1. GeSi5C6 (P3m1), lattice fixed to that of SnSi5C6: HSE06@PBE theoretical smallest direct gap 4.089 eV
2. antifluorite magnesium plumbide, +3% [001] uniaxial strain, lateral dimensions fixed: PBEsol lowest optical phonon at the zone centre (negative if imaginary) 163.4 cm⁻¹
3. ordered InGa0.5Al0.5O3 (Cm), under +4.5% shear between [100] and [010]: HSE06@PBE theoretical smallest direct gap 3.179 eV
4. ordered Hf0.5Zr0.5I2Cl2 (P2): PBE+D3(BJ) (remark: doubtful) mean electron mass 2.48 m_e
5. Be2CaAs2 (P-3m1): r²SCAN lowest optical phonon at the zone centre (negative if imaginary) 93.97 cm⁻¹
6. niobium disulfide, isolated sheet: PBEsol mean distance to the nearest neighbour 2.461 Å, height between the outermost atoms 3.114 Å, lattice constant a 3.301 Å, mean distance from the Nb site to its 6 nearest neighbours 2.461 Å
7. ZnPb2S2Te (I4mm): PBEsol density of states within about 0.2 eV of the Fermi level 0.202 states/eV per atom
8. Co3Rh2Ir (Cm), under +2.25% shear between [010] and [001]: PET-OMat-S (machine-learned potential) energy relative to the unstrained cell 2.108 meV/atom, shear stress 2.372 GPa
9. alpha-cesium lead bromide: CHGNet 0.3.0+D3(BJ) (machine-learned potential) volume 42 Å³/atom; vs experiment: volume 40.45 Å³/atom (diffraction)
10. ordered Cd0.5Zn0.5S (Pm), +1.5% biaxial strain in (001), no Poisson relaxation: HSE06@PBE theoretical band gap 2.3 eV
11. Fe17Sc2C3 (R-3m), -1.2% uniaxial strain parallel to [0001]: revPBE theoretical band gap 0.0 eV
12. InTaPI, isolated sheet: HSE03 (remark: doubtful: this k-mesh is coarse for a metal) work function 3.4 eV
13. HfCr2CN2 (I4/mmm): SevenNet-l3i5 (machine-learned potential) (remark: not the ground state) energy of formation -0.5 eV/atom
14. GeSiO4 (Cmmm), +1% biaxial strain in the (001) plane: LDA volume 9 Å³/atom
15. GaS (R-3m), -3% uniaxial strain along [1-100], other dimensions held: PBE+D3(BJ) mean distance to the nearest neighbour 2.333 Å, shortest distance from S to its first shell of neighbours 2.333 Å, longest distance from S to its first shell of neighbours 2.347 Å
16. HfCaO2S (P4/mmm), external pressure of 9 GPa: PBE lattice constant a 4.011 Å, lattice constant c 4.978 Å, density 5.861 g/cm³, mean distance to the nearest neighbour 2.268 Å, shortest distance from O to its first shell of neighbours 2.005 Å, longest distance from O to its first shell of neighbours 2.005 Å
17. VTaTiSi6 (P2), +1% uniaxial strain parallel to [010]: revTPSS theoretical band gap 0.0 eV
18. Fe3Ru3La2Si4 (P2/m), -1.5% [010] uniaxial strain, lateral dimensions fixed: PBE (remark: doubtful) energy relative to the unstrained cell 2.673 meV/atom
19. AlYLa2O6 (C2/m): mBJ (remark: doubtful) mean electron mass 3.01 m_e
20. ordered WS1.25Se0.75 (P3m1), biaxially strained by -0.5% in the (0001) plane: GFN1-xTB (tight binding) (remark: doubtful) hole mass (harmonic mean over directions) 1.287 m_e
21. Ga8Ni2IrTb3 (Immm): PBE energy of formation -0.6 eV/atom
22. ZrNb3O8 (I-42m), biaxially strained by -0.75% in the (110) plane: MACE-MPA-0 (machine-learned potential) energy relative to the unstrained cell -3.371 meV/atom, mean in-plane stress, positive in tension 1.178 GPa
23. NbMo3N4 (P-6m2): PET-OMat-S (machine-learned potential) shear modulus (Hill average) 213.1 GPa, Young's modulus (Hill average) 530.1 GPa, elastic constant C11 578.3 GPa, elastic constant C12 213.7 GPa, elastic constant C13 197.5 GPa, elastic constant C33 741.5 GPa
24. Ti2Zr3HfN6 (Amm2), +3% biaxial strain in (001), no Poisson relaxation: PBEsol density of states within about 0.4 eV of the Fermi level 0.391 states/eV per atom, energy relative to the unstrained cell 39.05 meV/atom, mean in-plane stress, positive in tension 17.31 GPa
25. vacancy-ordered double perovskite Cs2SnCl6 (Fm-3m): PET-MAD-S 1.6 (machine-learned potential) volume 32 Å³/atom; vs experiment: volume 30.97 Å³/atom (diffraction)
26. ordered W0.5Mo0.5IrCo2 (Amm2), under +2.4% shear between [001] and [100]: PBEsol mean distance to the nearest neighbour 2.524 Å, shortest distance from Ir to its first shell of neighbours 2.539 Å, longest distance from Ir to its first shell of neighbours 2.711 Å
27. HfSi5N8 (I-4): GFN1-xTB (tight binding) (remark: without LO-TO splitting) top optical phonon 855 cm-1
28. MnCa2P2O9 (C2/c): PBE+U energy of formation -2.9 eV/atom
29. MgZnF4 (Cmmm): SevenNet-0 (machine-learned potential) energy of formation -2.9 eV/atom
30. SnPt2Se3S3, sheet: HSEsol (remark: doubtful) electron affinity 5.4 eV
31. Ti2N2O (Cmc21), -4.5% uniaxial strain parallel to [100]: PBE longest distance from N to its first shell of neighbours 1.924 Å, mean transverse strain 1.950 %
32. rhombohedral bismuth ferrite, external pressure of 4.5 GPa: PBE largest spin moment on one atom 3.666 μB; vs experiment: BiFeO3 (R3c) at ambient pressure: ordered moment 3.75 μB (for Fe)